Simulation summary

formula, symmetry, system, functional, remark, E_vac − E_CBM [eV], lab value
LaNbO8Si2, I-4m2, "(100)-oriented surface, 3.4 Å thin film", HSE06@PBE, -, 4.44, -
2H-MoTe2, -, "freestanding sheet, thickness of 2 layers", HSE06@PBE, -, 3.54, "MoTe2 (P63/mmc): electron affinity = 4.14 eV (film, 5.6 nm, UPS valence edge combined with the Tauc gap)"
PbSnSSe, P3m1, "(11-20) surface, 4.1 Å film", DFT-PBE, -, 3.51, -
O2Ti, -, "slab cut parallel to the (100) plane, thickness ≈ 9 Å, S substituted for the outermost O", r²SCAN+rVV10, -, 6.20, -
Ge3Si, P63mc, "(10-10)-oriented surface, 10.4 Å film with H-terminated surfaces", DFT-r2SCAN, -, 3.58, -
wurtzite AlN, P63mc, "(10-10) surface, 8.1 Å film", DFT-r2SCAN, -, 2.79, "AlN (wurtzite, P63mc): electron affinity = 1.9 eV (298 K)"
AlBN2, Pmc21, "(010)-oriented surface, 10.0 Å thin film", DFT-HSE06, -, 2.86, -
GeSi2, Imm2, "(010)-oriented surface, 11.8 Å film with H-terminated surfaces", DFT-PBE, -, 3.60, -
α-Cl2Mg, -, "freestanding sheet, 1-layer", DFT-r2SCAN, -, 1.63, -
3R-S2W, -, "freestanding sheet, 1-layer", DFT (LDA), -, 4.03, -
3R-MoSe2, -, "freestanding sheet, thickness of 2 layers", r²SCAN+rVV10, doubtful, 4.07, -
CdTe, -, "(110)-oriented surface, 9.4 Å thin film", RPBE+D3, -, 3.67, CdTe (F-43m): electron affinity = 4.28 eV (p-type)
orthorhombic GeS, Pnma, "sheet, 1 layer", optB86b-vdW, -, 3.47, GeS (Pnma): electron affinity = 4.11 eV (photoemission ionisation energy minus band gap)
Ga2NAs, R3m, "(11-20) surface, 7.1 Å film", DFT-PBE, -, 4.42, -
SnSi2Ge3, Pmn21, "(100) surface, 4.1 Å film, hydrogen-capped", DFT-PBE, -, 3.10, -
InSb, -, "slab cut parallel to the (110) plane, thickness ≈ 11 Å, As substituted for the outermost Sb", DFT (LDA), -, 4.39, -
GaSb, -, "(110)-oriented surface, 8.6 Å thin film", DFT-HSE06, -, 3.74, "electron affinity = 4.06 eV (single crystal, (110) face, photoelectric threshold minus gap)"
SnGeSb4Te8, C2/m, "sheet, 2 layers", rev-vdW-DF2, -, 4.45, -
Cd2SeTe2Zn, Imm2, "(010)-oriented surface, 6.6 Å thin film", DFT-PBEsol, -, 4.02, -
AgOPTh, -, "slab cut parallel to the (100) plane, ~8 Å thick, indexed on the ordered crystal's axes, outermost Th replaced by Zr", r²SCAN+SOC, -, 3.63, -
Al2GeSiO7, Cm, "(010) surface, 7.8 Å film", DFT-PBEsol, -, 4.52, -
Ge4Se3Te, -, freestanding sheet, DFT-HSE06, -, 3.19, -
MoSTe3W, Cm, "freestanding sheet, thickness of 2 layers", PBE+D3(BJ), doubtful, 4.33, -
chalcopyrite As2MgSi, -, "(110)-oriented surface, 8.4 Å thin film", HSEsol, -, 4.18, -
HfSSe, P3m1, "freestanding sheet, 1-layer", DFT (LDA), doubtful, 5.37, -
OsSe2, Pa-3, "(001) surface, 8.9 Å film", DFT-PBE, -, 4.45, -
In3Se2S, -, sheet, DFT-PBE, doubtful, 4.52, -
O2Sn, I-42d, "(110)-oriented surface, 10.3 Å thin film", PBE+D3(BJ), -, 6.09, O2Sn (P42/mnm): electron affinity = 4.8 eV
SiH, P-3m1, "sheet, 1 layer", r²SCAN+rVV10, -, 2.84, -
CsICl2, R-3m, "(10-10) surface, 5.4 Å film", DFT-PBEsol, -, 3.78, -
In2TeSe, Pmn21, "sheet, 2 layers", DFT (LDA), -, 4.63, -
Se2SnSr, R-3m, "(11-20)-oriented surface, 6.6 Å thin film", DFT-PBE, -, 3.50, -